Calculated properties

diamond-cubic germanium (Fd-3m) / MACE-MPA-0 (machine-learned potential) / estimated Vickers hardness (empirical correlation) 6.477 GPa / longitudinal wave velocity of the polycrystalline aggregate 5.042 km s⁻¹ / polycrystalline transverse sound velocity 2.884 km s⁻¹ / Debye temperature (elastic) 333.6 K [expt.: microindentation hardness 800 kgf/mm² (single crystal), longitudinal speed of sound 5.41 km/s, transverse speed of sound 3.18 km/s (298 K, quasi-isotropic), Debye temperature 366 K (calorimetric, low-temperature limit)]
AlMn3 (I4/mmm), +2% biaxial strain parallel to (001) / optB86b-vdW / DOS within ~0.2 eV of EF 0.979 states/eV per atom / mean Fermi velocity ⟨vF⟩ 2.440 10⁵ m/s / electron spin polarization in an energy window around EF -53.24 % / maximum site-projected spin moment 2.546 Bohr magnetons / E(ε) − E(0) 3.106 meV per atom / mean biaxial stress (tension positive) 1.996 GPa
rock-salt tantalum carbide, uniaxial strain ∥ [111]: +0.75% / LAK / electronic DOS g(EF) 0.302 states/eV per atom / mean Fermi velocity ⟨vF⟩ 10.43 10⁵ m/s
In2SeS (P63mc) / SCAN / calculated direct band gap 0.860 eV
Pt2S3Se (P3m1), at the lattice parameters of Sn2S3Se / PBE+D3(BJ) (remark: doubtful: the gap is so narrow that the bands may be inverted) / electron band mass 0.58 mₑ
Nb3Mo3PtAl (R3) / SevenNet-l3i5 (machine-learned potential) / formation enthalpy -0.31 eV atom⁻¹
ScGeSbTe4 (Cmme), -0.8% biaxial strain in the (001) plane / MACE-MPA-0 (machine-learned potential) / atomic volume 30.3 Å³ per atom
KO4Cl (I4_1/a) / r2SCAN / calculated direct band gap 6.238 eV [expt.: KO4Cl (Pnma): band gap 6.0 eV (approximate value)]
CoAl2O4 (cobalt aluminate) (Fd-3m), uniaxial strain ∥ [110]: -3.6%, transverse dimensions constant / LDA / calculated energy gap 0.38 eV [expt.: CoAl2O4 (Fd-3m): band gap 3.9 eV (powder, nanostructure, diffuse reflectance)]
zinc-blende boron phosphide, ε_biax = +2.25% in the (001) plane, all other strains zero / PBEsol / lowest zone-center optical phonon frequency (negative if imaginary) 787.2 cm^-1
SnO (tin monoxide) (Pmn2_1) / rev-vdW-DF2 / unit cell dimension a 3.365 angstrom / length of lattice vector b 5.861 angstrom / cell length c 3.859 angstrom / density 5.877 g/cm^3 / avg. NN distance rNN 2.149 angstrom [expt.: SnO (cubic or tetragonal): density 6.446 g/cm³]
Li2TaNbO6 (R-3), -3% biaxial strain in the (0001) plane / MACE-MPA-0 (machine-learned potential) / atomic volume 10.6 Å³ per atom
double perovskite Ba2MnWO6 (Fm-3m) / PBE+U / atomic volume 14.4 Å³ per atom
antifluorite Mg2Sn (Fm-3m), +1.5% shear strain between [001] and [110] / PBE / DOS within ~0.2 eV of EF 0.092 states/eV per atom / E(ε) − E(0) 0.550 meV per atom / shear stress σs 0.435 GPa
Au3InO2 (Pmma) / PBEsol (remark: doubtful: the average over energy may be far from the value at the Fermi level itself, and can even change the other way) / DOS within ~0.4 eV of EF 0.193 states/eV per atom
rhombohedral aluminum carbide (R-3m), -1.5% biaxial strain parallel to (0001) / PBEsol / εzz (z normal to the (0001) plane) 0.450 %
Al3TiLa2O9 (Cmmm) / PBE / density 5.765 g/cm^3 / avg. NN distance rNN 2.005 angstrom / unit cell dimension a 5.321 angstrom / length of lattice vector b 15.82 angstrom / cell length c 3.768 angstrom / average of the 12 shortest interatomic distances from the Ti site 2.603 angstrom
SnGeSi6 (P-42m), at 6 GPa / PBEsol / atomic volume 20.6 Å³ per atom
rock-salt indium nitride (Fm-3m) / PBE / formation enthalpy 0.30 eV atom⁻¹ [expt.: InN (wurtzite, P63mc): formation enthalpy -17.6 kJ/mol (298 K)]
Cr6YGe6 (P6/mmm) / PBE / calculated energy gap 0.00 eV [expt.: band gap 0 eV (a metal, no gap)]
elpasolite Cs2NaLaCl6 (Fm-3m) / PBE / formation enthalpy -2.19 eV atom⁻¹ [expt.: formation enthalpy -2391 kJ/mol, or -2.478 eV/atom (ideal cryolite (elpasolite), cubic, single crystal, 298 K, solution calorimetry with thermochemical cycle)]
PtSnS2Se2, 2D slab / rSCAN / E_vac − E_VBM 5.86 eV
MgSrSe2 (R-3m) / PBEsol+D3 / calculated direct band gap 2.375 eV
TiMg2GeO6 (R3) / vdW-DF-cx / mh* (harmonic average over directions) 1.610 mₑ